| compound | symmetry | case | functional | remark | result | expt. |
|---|---|---|---|---|---|---|
| Sc2InN3 | I4/mmm | at a pressure of 20 GPa | revPBE0 | - | computed smallest direct gap 2.300 eV | - |
| YCoAl5 | P4/mmm | - | PBEsol | - | volume 16.9 Å³/atom | - |
| MgLu2CoO6 | R-3 | - | r2SCAN | - | computed band gap 0.69 eV | - |
| BaSr2O3 | Immm | - | LDA | - | computed smallest direct gap 2.296 eV | - |
| rock-salt ZnO | Fm-3m | - | LDA | - | volume 9.3 Å³/atom | ZnO (P63mc): volume = 11.90 Å³/atom (298 K, diffraction) |
| Ti2CuAl3 | R-3m | +2.25% biaxial strain parallel to (11-20) | MACE-MPA-0 (machine-learned potential) | without LO-TO splitting | highest zone-center phonon 436 cm-1 | - |
| TiSTe | P-3m1 | -1.5% biaxial strain in the (0001) plane | HSE06 | - | density of states within about 0.2 eV of the Fermi level 0.338 states/eV per atom | - |
| CuAu-I GaAlAs2 | - | - | PET-OMat-S (machine-learned potential) | - | mean lattice thermal conductivity at 300 K 33.89 W/(m K); lattice thermal conductivity across the c axis at 300 K 34.87 W/(m K); lattice thermal conductivity along the c axis at 300 K 31.92 W/(m K); mean lattice thermal conductivity at 300 K with a single isotope of each element 34.41 W/(m K) | Al0.5Ga0.5As (alloy, F-43m): thermal conductivity = 11 W/(m K) (alloy) |
| BaMg2In2 | I4/mmm | fixed BaMg2Au2 cell | HSE12s | - | lowest optical phonon at the zone centre (negative if imaginary) 88.46 cm⁻¹ | - |
| Li2ThGeSe4 | P2/m | - | r2SCAN | - | formation energy -1.31 eV/atom | - |
| Ti2CN4 | P-3m1 | - | PBEsol | - | lowest optical phonon at the zone centre (negative if imaginary) 164.8 cm⁻¹; mean electronic relative permittivity 10.38; long-wavelength refractive index (mean over directions) 3.222 | - |
| SrMg2Zn2 | I4/mmm | - | PET-MAD-S 1.6 (machine-learned potential) | - | formation energy -0.21 eV/atom | - |